MACE-MPA-0 (machine-learned potential) run on rhombohedral Al5N2PAs2 [R3m] finished: volume = 17 Å³ per atom
PET-OMat-S (machine-learned potential) run on Cu6In2SnSb [Pmm2] finished: volume = 18 Å³ per atom
PBEsol run on tetragonal Mn3Rh [P-4m2], shear strain of +1.8% between the [001] and [110] directions finished: density of states within about 0.4 eV of the Fermi level = 1.106 states/eV per atom, largest spin moment on one atom = 2.024 μB, energy relative to the unstrained cell = 1.922 meV/atom, shear stress = 2.879 GPa; vs lab value: unstrained Mn3Rh (phase not stated): ordered moment = 3.6 μB (for Mn, 77 K, neutron diffraction)
HSE12 run on rock-salt ScN [Fm-3m], -0.75% biaxial strain in the (110) plane finished: calculated band gap = 1.2 eV; vs lab value: unstrained ScN (rock salt, Fm-3m): band gap = 1.2 eV (ARPES)
PET-OMat-S (machine-learned potential) run on TiCoNi2Ge2 [P4mm] (remark: without LO-TO splitting) finished: highest zone-center phonon = 305 cm⁻¹
r2SCAN run on tetragonal Pb2YFe3O8 [P4/mmm], same cell size and shape as Ba2YFe3O8 finished: mean distance to the nearest neighbour = 2.090 Å, mean distance from the Pb site to its 12 nearest neighbours = 2.929 Å
PBEsol run on SrLaAgZn [Pm], Pm order with 50% unlike pairs finished: volume = 28 Å³ per atom
r2SCAN run on Fe2CoPdNi4 [P4/mmm] finished: volume = 12 Å³ per atom
r2SCAN run on monoclinic Zr8Ir5RhPd2 [Cm] finished: formation energy = -0.9 eV per atom
RPA@PBEsol run on hexagonal VNi3Si2 [P-6m2] (remark: doubtful: it includes the strain energy of another functional's geometry) finished: formation energy = -0.2 eV per atom
r2SCAN run on tetragonal CaScAl6 [P4/mmm], under biaxial strain of -1.5% in the (001) plane finished: volume = 18 Å³ per atom
MS-B86bl run on rhombohedral CaZnPH [R-3m] finished: calculated band gap = 1.0 eV
PET-OMat-S (machine-learned potential) run on tetragonal CoAu4Ni2Cu [P4mm] finished: shear modulus (Hill average) = 40.51 GPa, Young's modulus (Hill average) = 111.7 GPa, elastic constant C11 = 185.8 GPa, elastic constant C12 = 131.2 GPa, elastic constant C13 = 144.3 GPa, elastic constant C33 = 166.9 GPa
r2SCAN run on NiAlF6 [R-3] finished: volume = 11 Å³ per atom
HSE06 run on monoclinic BaGe3Te4 [Pm], (100) plane strained biaxially by +1.5%, remaining dimensions unchanged finished: calculated band gap = 0.9 eV
WC run on CrWCo10 [Cm] (remark: doubtful: it includes the strain energy of another functional's geometry) finished: formation energy = 0.0 eV per atom